First-principles data

crystal & space group & method & remark & highest phonon wavenumber at q = 0 (without LO–TO splitting) [cm^-1] & observed \\
\hline
scheelite-type CaMoO4 & - & PET-OMAD, harmonic, on a structure that the potential relaxed and DFT didn't & without LO-TO splitting & 863 & highest zone-centre phonon 877 cm⁻¹ (Raman spectroscopy) \\
Mg2Si & Fm-3m & r²SCAN+D4 & without LO-TO splitting & 289 & highest zone-centre phonon 267 cm⁻¹ (at 300 K) \\
rock salt CrN & - & SCAN & without LO-TO splitting & 418 & CrN (Fm-3m): highest zone-centre phonon 403 cm⁻¹ (film, 300 K, far-infrared ellipsometry) \\
CdSiP2 & I-42d & optB86b-vdW & without LO-TO splitting & 467 & - \\
rock-salt BaO & Fm-3m & AM05 & without LO-TO splitting & 62 & highest zone-centre phonon 146 cm⁻¹ (infrared TO mode) \\
1T-ZrSe2 & P-3m1 & HSE06+D3 & without LO-TO splitting & 268 & - \\
ε-FeSi & P213 & vdW-DF-cx & without LO-TO splitting & 477 & highest zone-centre phonon 466 cm⁻¹ (cubic, single crystal, 20 K, infrared reflectivity with Kramers-Kronig analysis) \\
olivine-type LiNiPO4 & - & DFT-PBEsol & without LO-TO splitting & 1085 & - \\
rock-salt PbTe & Fm-3m & PET-OMAD, harmonic, on a structure that the potential relaxed and DFT didn't & without LO-TO splitting & 43 & highest zone-centre phonon 18 cm⁻¹ (rock salt, 5 K, optical spectroscopy) \\
layered LiCoO2 & R-3m & PET-MAD, harmonic, on a structure that the potential relaxed and DFT didn't & without LO-TO splitting & 602 & highest zone-centre phonon 595 cm⁻¹ (rhombohedral layered, Raman spectroscopy) \\
InN & - & r²SCAN0 & without LO-TO splitting & 609 & InN (F-43m): highest zone-centre phonon 457 cm⁻¹ (film, Raman scattering) \\
wurtzite BeO & P63mc & PET-OMat, harmonic, on a structure that the potential relaxed and DFT didn't & without LO-TO splitting & 849 & highest zone-centre phonon 1097 cm⁻¹ (bromellite, Raman) \\